Experiment gives BaMn2As2 (I4/mmm) a Debye temperature of 246 K (tetragonal ThCr2Si2-type, calorimetric, low-temperature heat capacity).
Q: What does vdW-DF-cx give for barium manganese arsenide (BaMn2As2) (No. 139)?
A: The longitudinal acoustic velocity (v_L) is 4.02 km s⁻¹, the speed of sound (shear) is 2.36 km s⁻¹ and the Debye temperature (Θ_D) is 280 K.

Experimentally, CsI (Pm-3m) has a longitudinal speed of sound of 2.225 km/s (CsCl type, 286 K, Hill average from single-crystal constants, ultrasonic pulse), a transverse speed of sound of 1.276 km/s (CsCl type, 286 K, Hill average from single-crystal constants, ultrasonic pulse) and a Debye temperature of 102 K.
Task: estimate the optB86b-vdW result for CsCl-type CsI.
Answer: longitudinal acoustic velocity (v_L) 2.35 km s⁻¹, speed of sound (shear) 1.38 km s⁻¹ and Debye temperature (Θ_D) 127 K

In the lab, CuInS2 (I-42d) shows a Debye temperature of 273 K (calorimetric, low-temperature heat capacity).
Task: estimate the r2SCAN+D3 result for chalcopyrite CuInS2 (I-42d).
Answer: longitudinal acoustic velocity (v_L) 4.84 km s⁻¹, speed of sound (shear) 2.36 km s⁻¹ and Debye temperature (Θ_D) 283 K

As measured, W (Im-3m) has a longitudinal speed of sound of 5410 m/s, a transverse speed of sound of 2870 m/s (bcc) and a Debye temperature of 405 K (calorimetric, from specific heat at very low temperatures).
Task: estimate the optB88-vdW result for W (Im-3m).
Answer: longitudinal acoustic velocity (v_L) 5.13 km s⁻¹, speed of sound (shear) 2.76 km s⁻¹ and Debye temperature (Θ_D) 363 K

In experiments on IrBaO3 (3C), the Debye temperature is 335 K (calorimetric, low-temperature specific heat).
Task: estimate the vdW-DF-cx result for cubic perovskite IrBaO3.
Answer: longitudinal acoustic velocity (v_L) 5.37 km s⁻¹, speed of sound (shear) 2.75 km s⁻¹ and Debye temperature (Θ_D) 391 K

In the lab, InAs (F-43m) shows a longitudinal speed of sound of 4.2 km/s, a transverse speed of sound of 2.35 km/s and a Debye temperature of 249 K (sphalerite, 0 K).
Q: What does BEEF-vdW give for zinc-blende InAs (F-43m)?
A: The longitudinal acoustic velocity (v_L) is 3.85 km s⁻¹, the speed of sound (shear) is 2.16 km s⁻¹ and the Debye temperature (Θ_D) is 228 K.

As measured, La3Se4 (I-43d) has a Debye temperature of 195 K (calorimetric).
Q: What does vdW-DF3-opt2 give for La3Se4 (I-43d)?
A: The longitudinal acoustic velocity (v_L) is 4.13 km s⁻¹, the speed of sound (shear) is 2.17 km s⁻¹ and the Debye temperature (Θ_D) is 243 K.

When IrSb3 (Im-3) is measured, the longitudinal speed of sound is 4675 m/s (skutterudite, 298 K, ultrasonic), the transverse speed of sound is 2717 m/s (skutterudite, 298 K, ultrasonic) and the Debye temperature is 303 K (skutterudite).
Q: What does optB88-vdW give for skutterudite IrSb3?
A: The longitudinal acoustic velocity (v_L) is 4.42 km s⁻¹, the speed of sound (shear) is 2.57 km s⁻¹ and the Debye temperature (Θ_D) is 285 K.

In the lab, BP (F-43m) shows a Debye temperature of 975 K (adamantine, single crystal).
Q: What does optB86b-vdW give for cubic BP?
A: The longitudinal acoustic velocity (v_L) is 11.3 km s⁻¹, the speed of sound (shear) is 7.39 km s⁻¹ and the Debye temperature (Θ_D) is 1058 K.

Measurements on PrNi5 (P6/mmm) find a Debye temperature of 230 K (hexagonal).
Task: estimate the vdW-DF-cx result for PrNi5 (P6/mmm).
Answer: longitudinal acoustic velocity (v_L) 5.31 km s⁻¹, speed of sound (shear) 2.79 km s⁻¹ and Debye temperature (Θ_D) 388 K

Q: What does LAK give for sodium aluminum germanide (NaAlGe) (No. 129)?
A: The longitudinal acoustic velocity (v_L) is 4.92 km s⁻¹, the speed of sound (shear) is 2.88 km s⁻¹ and the Debye temperature (Θ_D) is 340 K.

Experiment gives V4O7 (P-1) a Debye temperature of 729 K.
Task: estimate the revPBE+D3 result for Magnéli phase V4O7.
Answer: longitudinal acoustic velocity (v_L) 8.18 km s⁻¹, speed of sound (shear) 4.23 km s⁻¹ and Debye temperature (Θ_D) 653 K